{"formula": "SnCu₂CaS₄", "sg": "I4̄2m", "xc": "DFT-r2SCAN", "ordinary refractive index": 2.639, "refractive index for light polarized along the c axis": 2.707}
{"formula": "Al₂TeSe₂", "sg": "I4₁md", "xc": "DFT-r2SCAN", "ordinary refractive index": 2.361, "refractive index for light polarized along the c axis": 2.299}
{"formula": "Al₂AsP", "sg": "I4̄2d", "xc": "DFT-r2SCAN", "ordinary refractive index": 2.789, "refractive index for light polarized along the c axis": 2.788}
{"formula": "GaCuSrF₆", "sg": "C2", "xc": "DFT-r2SCAN", "refractive index n for polarisation along θ = 30° from z, φ = 0° from x": 1.497, "refractive index n for polarisation along θ = 60° from z, φ = 180° from x": 1.529, "refractive index for light polarized along the b axis": 1.554}
{"formula": "SrAlSiH", "sg": "P3m1", "xc": "DFT-r2SCAN", "ordinary refractive index": 3.475, "refractive index for light polarized along the c axis": 3.118}
{"formula": "SrAl2As2O7", "sg": "R32", "xc": "DFT-r2SCAN", "ordinary refractive index": 1.745, "refractive index for light polarized along the c axis": 1.651}
{"formula": "AsS2", "sg": "P21", "xc": "DFT-r2SCAN", "refractive index for light polarized along the b axis": 2.587, "refractive index n for polarisation along θ = 89° from z, φ = 180° from x": 2.732, "refractive index n for polarisation along θ = 1° from z, φ = 0° from x": 2.842}
{"formula": "WCaO₄", "sg": "Cmc2₁", "xc": "DFT-r2SCAN", "refractive index for polarisation parallel to the a-axis": 2.276, "refractive index for light polarized along the b axis": 2.120, "refractive index for light polarized along the c axis": 2.120, "measured": "WCaO4 (scheelite): refractive index 1.934 (single crystal, along c, red light); WCaO4 (scheelite, I41/a): refractive index 1.92 (at 589 nm, in the basal plane)"}
{"formula": "GaLaSe₂", "sg": "Pm", "xc": "DFT-r2SCAN", "refractive index n for polarisation along θ = 41° from z, φ = 0° from x": 3.260, "refractive index n for polarisation along θ = 49° from z, φ = 180° from x": 3.300, "refractive index for light polarized along the b axis": 3.676}
{"formula": "CdMgTe₂", "sg": "P3m1", "xc": "DFT-r2SCAN", "ordinary refractive index": 2.729, "refractive index for light polarized along the c axis": 2.874}
{"formula": "Ag₂SiTe₃", "sg": "Cmc2₁", "xc": "DFT-r2SCAN", "refractive index for polarisation parallel to the a-axis": 3.122, "refractive index for light polarized along the b axis": 3.090, "refractive index for light polarized along the c axis": 3.350}
{"formula": "La₃AsS₆", "sg": "Cmc2₁", "xc": "r2SCAN and r2SCAN+rVV10", "refractive index for polarisation parallel to the a-axis": 2.459, "refractive index for light polarized along the b axis": 2.468, "refractive index for light polarized along the c axis": 2.498}
{"formula": "AgHg2AlS4", "sg": "I-42m", "xc": "DFT-r2SCAN", "ordinary refractive index": 2.650, "refractive index for light polarized along the c axis": 2.619}
{"formula": "InAlS3", "sg": "Cmc21", "xc": "r2SCAN and r2SCAN+rVV10", "refractive index for polarisation parallel to the a-axis": 2.405, "refractive index for light polarized along the b axis": 2.181, "refractive index for light polarized along the c axis": 2.413}
{"formula": "B4 MgSe", "xc": "DFT-r2SCAN", "ordinary refractive index": 2.050, "refractive index for light polarized along the c axis": 2.074, "measured": "MgSe (rock salt, Fm-3m): refractive index 2.44 (at 589 nm)"}
{"formula": "RbLi₂B₃H₁₂", "sg": "P6₂22", "xc": "DFT-r2SCAN", "ordinary refractive index": 1.551, "refractive index for light polarized along the c axis": 1.548}
{"formula": "RbBe2B2O4(BO3)", "sg": "Pmn21", "xc": "DFT-r2SCAN", "refractive index for polarisation parallel to the a-axis": 1.583, "refractive index for light polarized along the b axis": 1.565, "refractive index for light polarized along the c axis": 1.518}
{"formula": "chalcopyrite BeSiN2", "sg": "I-42d", "xc": "DFT-r2SCAN", "ordinary refractive index": 2.068, "refractive index for light polarized along the c axis": 2.076}
{"formula": "GaSeS", "sg": "P1", "xc": "r2SCAN and r2SCAN+rVV10", "refractive index n for polarisation along θ = 46° from z, φ = 40° from x": 2.373, "refractive index n for polarisation along θ = 83° from z, φ = 137° from x": 2.489, "refractive index n for polarisation along θ = 45° from z, φ = −127° from x": 2.993}
{"formula": "MoTe₂", "sg": "P6̄m2", "xc": "r2SCAN and r2SCAN+rVV10", "ordinary refractive index": 4.112, "refractive index for light polarized along the c axis": 2.280, "measured": "MoTe2 (2H, P63/mmc): refractive index 4.84 (at 1550 nm, in the basal plane, spectroscopic ellipsometry), refractive index 3.3 (at 1550 nm, along c, spectroscopic ellipsometry)"}
{"formula": "BiCa₄PO", "sg": "I4mm", "xc": "DFT-r2SCAN", "ordinary refractive index": 2.767, "refractive index for light polarized along the c axis": 2.666}
{"formula": "ZnCdTe₂", "sg": "P3m1", "xc": "r2SCAN and r2SCAN+rVV10", "ordinary refractive index": 2.728, "refractive index for light polarized along the c axis": 2.774}
{"formula": "ZrMgO₃", "sg": "R3c", "xc": "DFT-r2SCAN", "ordinary refractive index": 2.017, "refractive index for light polarized along the c axis": 1.978}
{"formula": "MoWZrO₈", "sg": "P3m1", "xc": "r2SCAN and r2SCAN+rVV10", "ordinary refractive index": 1.998, "refractive index for light polarized along the c axis": 1.850}
{"formula": "MgNa₂GeO₄", "sg": "Pc", "xc": "DFT-r2SCAN", "refractive index n for polarisation along θ = 1° from z, φ = 0° from x": 1.602, "refractive index for polarisation parallel to the a-axis": 1.613, "refractive index for light polarized along the b axis": 1.615}
{"formula": "BiAg₅F₈", "sg": "I4̄m2", "xc": "DFT-r2SCAN", "ordinary refractive index": 1.917, "refractive index for light polarized along the c axis": 1.978}
{"formula": "AsTeS₂", "sg": "P1", "xc": "r2SCAN and r2SCAN+rVV10", "refractive index n for polarisation along θ = 87° from z, φ = 170° from x": 2.372, "refractive index n for polarisation along θ = 4° from z, φ = 39° from x": 2.823, "refractive index n for polarisation along θ = 87° from z, φ = −100° from x": 3.140}
{"formula": "4H-SnSe₂", "sg": "P6₃mc", "xc": "DFT-r2SCAN", "ordinary refractive index": 3.151, "refractive index for light polarized along the c axis": 2.756, "measured": "SnSe2 (P-3m1): refractive index 3.26 (in the basal plane), refractive index 2.88 (along c)"}
{"formula": "CdHg₂MgTe₄", "sg": "I4̄2m", "xc": "DFT-r2SCAN", "ordinary refractive index": 3.003, "refractive index for light polarized along the c axis": 2.948}
{"formula": "Si₂TeSe₃", "sg": "Cm", "xc": "r2SCAN and r2SCAN+rVV10", "refractive index n for polarisation along θ = 63° from z, φ = 180° from x": 2.050, "refractive index n for polarisation along θ = 27° from z, φ = 0° from x": 2.236, "refractive index for light polarized along the b axis": 2.578}
{"formula": "MgGaAlTe3Se", "sg": "P1", "xc": "DFT-r2SCAN", "refractive index n for polarisation along θ = 74° from z, φ = −97° from x": 2.555, "refractive index n for polarisation along θ = 72° from z, φ = −2° from x": 2.580, "refractive index n for polarisation along θ = 24° from z, φ = 133° from x": 2.642}
{"formula": "Mg₃Te₂Se", "sg": "Cc", "xc": "r2SCAN and r2SCAN+rVV10", "refractive index n for polarisation along θ = 59° from z, φ = 0° from x": 2.186, "refractive index for light polarized along the b axis": 2.187, "refractive index n for polarisation along θ = 31° from z, φ = 180° from x": 2.189}